When the (010) facet of monoclinic HfPtSi (P2₁/m) (7.8 Å thick) is calculated with r2SCAN+SOC, the electronic density of states near the Fermi level (within about 0.2 eV) is 0.547 states/eV per atom. When As-site Si (Si_{As}) (site 1 of 5) in rhombohedral In₂Al₅P₂As₅ (R3m) (substitution level 1/20) is calculated with r2SCAN+D3(BJ), the substitution energy E_sub is 2.36 eV. When neutral N on the Hf site (N_{Hf}) in hexagonal HfMoN₂ (P6̄m2) (32-atom supercell, referenced to the pure elements) is calculated with PBEsol, the formation enthalpy is 9.28 eV. When a neutral Cd self-interstitial (Cdᵢ) in monoclinic CdSn₃Zn₂O₆ (Pm) (periodic cell with 24 atoms) is calculated with HSE06+D3, the maximum host-atom displacement is 1.195 Å. We ran PET-OMAD-S (machine-learned potential) on the (100) facet of tetragonal Zr₄TiIn₃ (I4/mmm) (8.7 Å thick) and found that its E_surf is 1.48 J m-2. We ran PBEsol+U+SOC on the (010) facet of orthorhombic ZnVO₃ (Cmcm) (5.1 Å thick) and found that its magnetic moment per atom is 0.20 μB/atom. We ran PBEsol on the (112̄0) facet of hexagonal Zr₂SbP (P6₃/mmc) (7.6 Å thick) and found that its E_vac − EF is 4.04 eV. We ran r²SCAN on Zn substituting for Tl (next to 2 At and 4 Br) in Tl4Br3At (Cmmm) (1 in 16) and found that its unit-cell parameter a is 9.507 Å, its unit-cell parameter b is 13.59 Å, its unit-cell parameter c is 4.796 Å, its average of the 6 shortest interatomic distances from the doping site is 3.173 Å and its lattice volume change on a per-atom basis is -1.968 %. We ran r²SCAN on the (001) facet of orthorhombic Ti₂ZnN (Cmcm) (8.3 Å thick) and found that its electronic density of states near the Fermi level (within about 0.2 eV) is 0.645 states/eV per atom. When the (110) facet of tetragonal Pd₅Ni (P4/mmm) (7.7 Å thick) is calculated with HISS, the electronic density of states near the Fermi level (within about 0.2 eV) is 0.285 states/eV per atom, the spin polarization near EF is -15.13 % and the maximum spin magnetic moment on a single atom is 1.611 Bohr magnetons. When Cu-site Au (Au_{Cu}) (next to 8 Cu) in beta1-Cu₃Al (Fm3̄m) (substitution level 1/24) is calculated with r²SCAN, the electronic density of states near the Fermi level (within about 0.4 eV) is 0.263 states/eV per atom. We ran PBEsol on the (100) surface of Pb3Sn2S5 (C2/m) (10.6 Å film) and found that its ionisation energy is 4.95 eV. When a neutral Zn vacancy in ZnVF5 (C2/c) (28-atom cell) is calculated with r²SCAN, the total magnetization of the cell is 6 Bohr magnetons and the maximum spin magnetic moment on a single atom is 1.236 Bohr magnetons. We ran EAM (force field) on TiAu9 (C2/m) (remark: without LO-TO splitting) and found that its ω_max(Γ) is 192 cm⁻¹. We ran OFR2 on a neutral Hf-on-Ti antisite in Hf3Ti2Sb3 (P63/mcm) (32-atom cell) and found that its electronic density of states near the Fermi level (within about 0.4 eV) is 0.818 states/eV per atom. When tetragonal LaAu₂Ge₂ (P4/nmm) is calculated with r²SCAN, the unit-cell parameter a is 4.498 Å and the unit-cell parameter c is 10.41 Å. We ran PET-OMAD-S (machine-learned potential) on monoclinic CuCdAlS₃ (Cm) and found that its heat of formation is -0.75 eV/atom. When the neutral Ru vacancy (V_{Ru}) (next to 9 Al, 1 Ni and 4 Ru) in orthorhombic Ru₂NiAgAl₆ (Amm2) (periodic cell with 30 atoms) is calculated with r2SCAN+rVV10, the electronic density of states near the Fermi level (within about 0.4 eV) is 0.255 states/eV per atom. When the (112̄0) facet of Ti₂GaC MAX phase (P6₃/mmc) (4.6 Å thick) is calculated with HSE06, the computed band gap Eg is 0.00 eV. We ran r²SCAN on Au-site Ag (Ag_{Au}) (next to 6 Al) in orthorhombic Sr₂Au₅Al₅ (Pmmm) (substitution level 1/10) and found that its unit-cell parameter a is 4.362 Å, its unit-cell parameter b is 5.551 Å, its unit-cell parameter c is 9.949 Å, its average of the 6 shortest interatomic distances from the doping site is 2.760 Å and its lattice volume change on a per-atom basis is 0.170 %. When the (11-20) surface of Ti4N3 (R-3m) (4.5 Å film) is calculated with PBEsol, the E_surf is 2.84 J m-2. When Br-site I (I_{Br}) in orthorhombic Y₃O₄Br (Cmcm) (dopant: I, 25%) is calculated with HSE06, the computed width of the largest electronic gap close to EF is 5.690 eV and the computed electronic gap between occupied and empty levels is 5.690 eV. When the (100) facet of tetragonal CaRh₂Ge₂ (I4/mmm) (6.2 Å thick) is calculated with PBEsol, the E_vac − EF is 4.26 eV. We ran MACE-MPA-0 (machine-learned potential) on Sn4SeS3Te4 (Cm) (remark: doubtful: it includes the strain energy of another functional's geometry) and found that its alloy formation enthalpy from the P21/m parent compounds SnSTe and SnSeTe is 2.884 meV atom⁻¹. When cubic Mn₄FeRu₃Ni₄Ga₄ (P4̄3m) is calculated with r²SCAN, the magnetic moment per atom is 1.03 μB/atom. We ran HSE06 on Ca-site Cd (Cd_{Ca}) in tetragonal CaPtSiGe₂ (I4mm) (substitution level 1/5) and found that its substitution energy E_sub is 3.07 eV. When tetragonal silicon(IV) sulfide (I4̄2d) is calculated with r²SCAN, the unit-cell parameter a is 5.544 Å and the unit-cell parameter c is 8.695 Å. When it is measured, a = 5.42, c = 8.718 Å (X-ray diffraction). We ran PBEsol on Pt-site Ru (Ru_{Pt}) in trigonal platinum ditelluride (P3̄m1) (substitution level 1/9) and found that its electronic density of states near the Fermi level (within about 0.4 eV) is 0.354 states/eV per atom. When the (001) facet of tetragonal Ta₂W (I4/mmm) (14.6 Å thick) is calculated with mBEEF (remark: doubtful: it includes the strain energy of another functional's geometry), the E_surf is 2.77 J m-2. When the (001) facet of orthorhombic Ir₂Pt (Cmcm) (9.6 Å thick) is calculated with r2SCAN+rVV10, the E_vac − EF is 5.76 eV. We ran HSE06 on the (110) facet of tetragonal GeSi₃ (I4̄2d) (hydrogen-terminated film, 3.9 Å thick) and found that its computed lowest direct band-gap energy E_dir is 2.837 eV. We ran PET-OMat-S (machine-learned potential) on Ir-site Ru (Ru_{Ir}) in rutile-type iridium(IV) oxide (substitution level 1/8) and found that its substitution energy E_sub is -0.89 eV.